Q: What does GFN1-xTB (tight binding) give for monoclinic silicon [P2_1/m] (at 6 GPa)?
A: The calculated direct band gap is 0.309 eV.
In the lab, Si (Fd-3m) at ambient pressure shows a smallest direct gap of 3.4 eV (300 K).

Q: What does TASK give for trigonal CsGaAsH [P3m1] (remark: doubtful)?
A: The reciprocal of the direction-averaged inverse hole effective mass is 0.274 m_0.

Task: estimate the DFT-r2SCAN result for cubic PdAlSn [F-43m].
Answer: volume per atom 19.5 Å³ per atom

Task: estimate the MACE-MPA-0 (machine-learned potential) result for orthorhombic La3Y3Zn3AlGa2 [Imm2].
Answer: volume per atom 25.0 Å³ per atom

Task: estimate the DFT-PBEsol result for tetragonal sodium tetraiodoindate [I-4].
Answer: elastic modulus C44 1.13 GPa

Task: estimate the mTASK result for monoclinic NaAlTe2 [C2].
Answer: reciprocal of the direction-averaged inverse hole effective mass 1.368 m_0

Task: estimate the HSE06+BSE result for trigonal SrCoO6Br [P312] (+1% uniaxial strain along [0001]).
Answer: lowest direct exciton binding energy 1.075 eV and E_opt (first bright exciton) 2.149 eV

Task: estimate the DFT-r2SCAN result for monoclinic Ta3Ag2Au [C2/m].
Answer: density of states within about 0.4 eV of the Fermi energy 0.775 states/eV per atom, GH 65.21 GPa, E_Hill 175.1 GPa, highest phonon frequency at q = 0 for the cell used in the calculation 175.9 cm^-1, TaAu–TaAg mixing energy (P4/mmm endmembers as reference) -13.51 meV per atom and Voigt-Reuss-Hill Poisson ratio ν_VRH 0.342

Q: What does AM05 give for cubic Ir2Au [Fd-3m]?
A: The volume per atom is 16.0 Å³ per atom.

Task: estimate the r²SCAN+D3(BJ) result for trigonal BiGaSeO6 [P312].
Answer: static k value 27.1

Q: What does PET-OMat-S (machine-learned potential) give for hexagonal Sc3Pb [P6_3/mmc]?
A: The GH is 32.77 GPa, the E_Hill is 82.48 GPa, the elastic modulus C11 is 96.07 GPa, the elastic modulus C12 is 40.32 GPa, the elastic modulus C13 is 34.43 GPa and the elastic modulus C33 is 101.4 GPa.

Task: estimate the MACE-MPA-0 (machine-learned potential) result for tetragonal Y2O2ClBr [P4mm] (remark: doubtful: it relaxed to a cell whose proportions differ from the given one's by over 8%).
Answer: volume per atom 20.8 Å³ per atom

Q: What does MACE-MPA-0 (machine-learned potential) give for TiZrV2Si2 [I4mm]?
A: The ΔHf is -0.68 eV per atom.

Q: What does DFT-r2SCAN give for triclinic CdGaAlSSe3 [P1] (+1% biaxial strain in the (001) plane)?
A: The calculated direct band gap is 2.465 eV.

Q: What does N12 give for trigonal MgTlBiCl6 [P312]?
A: The orientationally averaged electronic relative permittivity εr,∞ is 3.277, the direction-averaged n(0) is 1.810 and the birefringence n∥ − n⊥ relative to the optic axis is -0.074.

Q: What does r²SCAN+rVV10 give for hexagonal CaCdOSe [P6_3mc]?
A: The average electron effective mass is 0.23 m_0.

Q: What does DFT-r2SCAN give for tetragonal NbSbP2O10 [P4mm]?
A: The reciprocal of the direction-averaged inverse hole effective mass is 2.461 m_0 and the highest phonon frequency at q = 0 for the cell used in the calculation is 1175 cm^-1.

Task: estimate the PET-OMat-S (machine-learned potential) result for tetragonal LaTi2Ge4 [I4/mmm].
Answer: ΔHf -0.50 eV per atom

Task: estimate the DFT-r2SCAN result for monoclinic AgBS2 [Cc] (at 4 GPa).
Answer: static k value 8.7

Q: What does PET-OMat-S (machine-learned potential) give for orthorhombic NbZr2TiN4 [Pmm2]?
A: The ΔHf is -1.57 eV per atom.

Q: What does DFT-PBEsol give for rhombohedral YIrH6 [R-3m]?
A: The bulk modulus is 88 GPa.

Q: What does DFT-r2SCAN give for PdAl2 [Fm-3m] (+2.4% biaxial strain in the (001) plane)?
A: The frequency of the lowest Γ-point optical mode (negative values denote imaginary frequencies) is 228.8 cm^-1.

Q: What does MS1 give for Rb2TiBr4Cl2 [I4/mmm] (remark: doubtful)?
A: The average electron effective mass is 2.53 m_0.

Task: estimate the BEEF-vdW result for Cu3Nb2O8 [P-1] (remark: not the ground state).
Answer: density of states within about 0.4 eV of the Fermi energy 0.227 states/eV per atom, spin polarisation in the vicinity of the Fermi level -6.58 % and maximum site-projected spin moment 0.582 μB
Measurements on it find an ordered moment of 0.69 μB (triclinic, polar helicoidal magnetic phase, powder, for Cu, 1.6 K).